DFT results

Pt2TiAl (space group P63/mmc)
functional: DFT-r2SCAN
average volume per atom: 15.9 Å^3/atom

beta-lead(IV) oxide
functional: r2SCAN+rVV10
average volume per atom: 14.0 Å^3/atom
expt.: volume 13.88 Å³/atom (diffraction)

Ag6PtF12 (silver platinum fluoride) (space group #148)
functional: DFT-r2SCAN
average volume per atom: 14.9 Å^3/atom

Ga2SeS2 (space group #164)
functional: r2SCAN+rVV10
average volume per atom: 21.5 Å^3/atom